DFT results

With an estimate of Ce³⁺'s light (PBEsol ΔSCF and a learned potential's force constants), we obtain for LaYS3 (space group Ibca) an estimated Stokes shift of Ce³⁺ of 0.26 eV and an estimated width of each of Ce³⁺'s two emission bands at 300 K of 203 meV.
With DFT-r2SCAN, we obtain for Hf1 N1 O3 P1 (space group P41) a calculated band gap of 3.91 eV.
With DFT-r2SCAN, we obtain for the (010) surface of Y5GaSiS3 (space group Cm) an adsorption energy of whole NH3 in r2SCAN of -0.99 eV.
With r2SCAN+rVV10, we obtain for I3 In1 Zn1 (space group P42/nmc) a formation energy of -0.57 eV/atom.
Calculations on the (10-11) surface of Na2RhF6 (space group P-31m) with DFT-r2SCAN yield an ionization potential of 7.85 eV.
With r2SCAN+rVV10, we obtain for Sr2Sc2O5 (space group R-3m) a formation energy of -3.34 eV/atom.
Calculations on Cl2 Se8 Zn9 (space group Pm) with r2SCAN+rVV10 yield a shear modulus of 23 GPa and a Young's modulus of 59 GPa.
With DFT-r2SCAN, we obtain for In23 Mg1 S48 Sc7 Tc1 (space group R3) (remark: the magnetic order is undecided) a magnetic moment of 0.04 μB/atom.
With r2SCAN+rVV10, we obtain for Ba1 N2 Sn2 Tl1 (space group P-3m1) a bulk modulus of 46 GPa.
Calculations on delta-tungsten mononitride with DFT-r2SCAN yield a bulk modulus of 402 GPa. Measurements on it find a bulk modulus of 342 GPa (powder, hydrostatic volume compression).
Calculations on Zn24Se6S17 (space group Pm) with DFT-r2SCAN yield a magnetic moment of 0.00 μB/atom.
With DFT-r2SCAN, we obtain for ordered Sc0.5Al0.5HfN (space group P63/mmc) a magnetic moment of 0.00 μB/atom.
Calculations on Si1 Te2 Y3 (space group C2/m) with DFT-r2SCAN yield a magnetic moment of 0.00 μB/atom.
With DFT-r2SCAN, we obtain for the (10-11) surface of Ho2ScNi2 (space group R-3) (no spin) a work function of 3.20 eV.
With DFT-r2SCAN, we obtain for RbLiMg2Al2V4Si16O48 (space group P-1) a calculated band gap of 3.33 eV.
With DFT-r2SCAN, we obtain for the (21-30) surface plane of 4H-aluminium nitride a surface energy of 2.63 J/m2.